Simulation summary

Formula  Symmetry  System  measured  Method  Remark  Result
hexagonal CoFe3Nb2  No. 194  Zn replacing Fe (ZnFe), 1 in every 18 substituted  -  BEEF-vdW  doubtful: it includes the strain energy of another functional's geometry  substitution energy 0.29 eV
orthorhombic BiCu3S4  No. 31  -  -  PET-OMAD-S (machine-learned potential)  -  volume 19.6 Å³/atom
HfTi2O  Cmmm  (100) surface, 6.9 Å film  -  HSE  -  calculated band gap 0.00 eV
NaNiO2  P21/c  -  NaNiO2 (monoclinic Jahn-Teller distorted layered structure, C2/m): ordered moment 1 μB (powder, for Ni, neutron diffraction)  HSEsol  -  largest spin moment on one atom 0.875 μB
HfFePd6  P63/mmc  Pt substituting for Pd (site 2 of 2), 1 in 24  -  r²SCAN  -  substitution energy -0.32 eV
monoclinic Ag2HgS2Se2Si  No. 5  As replacing Se (AsSe), 1 in every 8 substituted  -  GGA-PBEsol  -  substitution energy 1.11 eV
Hf5Mn4Ru  P4/mmm  (110) surface, 4.4 Å film  -  GGA-PBEsol  doubtful  magnetic moment 0.77 μB/atom
Rb4KI5  I4/mmm  (110) surface, 14.5 Å film  -  HSE  -  electron affinity 1.46 eV
tetragonal ordered In0.5Al0.5P0.25Sb0.75  No. 115  -  -  rSCAN  -  calculated widest gap near the Fermi level 0.773 eV; calculated gap between filled and empty levels 0.773 eV
LaHfNbN3  P21/m  (100) surface, 5.6 Å film  -  GGA-PBEsol  -  surface energy 2.06 J/m2
LaAuO  P4/nmm  -  -  r²SCAN  doubtful  electron effective mass 0.32 m_e
orthorhombic BaCu2Si  No. 59  (100) face, film 8.3 angstroms in thickness  -  r²SCAN  doubtful  density of states within about 0.2 eV of the Fermi level 0.461 states/eV per atom
rhombohedral Co4Ir3  No. 166  -  -  GGA-PBEsol  -  bulk modulus 287 GPa
orthorhombic perovskite F3KMn  No. 62  Fe replacing Mn (FeMn), 1 in every 8 substituted  -  HSE  not the ground state  lattice constant a 5.939 Å; lattice constant b 8.370 Å; lattice constant c 5.953 Å; mean distance from the doped site to its 6 nearest neighbours 2.083 Å; change in volume per atom -0.495 %
monoclinic AgLi5O4  No. 12  -  -  r²SCAN  -  median energy of the optical transitions 4.362 eV
monoclinic ordered RbKAgAs0.75P0.25  No. 8  -  -  r²SCAN  -  energy of mixing from RbKAgP and RbKAgAs in the P21/m structure 0.553 meV/atom
tetragonal Cr4Mo  No. 87  -  -  MS0  -  calculated band gap 0.00 eV
monoclinic Cd3SSeTe4Zn3  No. 8  -  -  r²SCAN  -  hole mass (harmonic mean over directions) 0.241 m_e
BaCdOS  P63mc  -  -  HLE16  -  calculated band gap 3.30 eV
Mg2Zn2S3Te  Cm  -  -  GGA-PBEsol  -  formation energy -0.93 eV/atom
monoclinic Ca3Ga2Ge4  No. 12  -  -  r²SCAN  -  lattice constant a 12.02 Å; lattice constant b 4.061 Å; lattice constant c 8.726 Å; density 4.576 g/cm³; mean distance to the nearest neighbour 2.683 Å; β of the conventional cell 110.4 °
cubic CaCu4In  No. 216  neutral antisite Ca on the In sublattice (CaIn), simulation box of 24 atoms  -  OFR2  -  density of states within about 0.4 eV of the Fermi level 0.378 states/eV per atom
WCr3Al2C2  P3m1  (11-20) surface, 5.7 Å film  -  GGA-PBEsol  -  work function 4.19 eV
orthorhombic Cr5InV6  No. 71  -  -  SevenNet-l3i5 (machine-learned potential)  -  volume 13.5 Å³/atom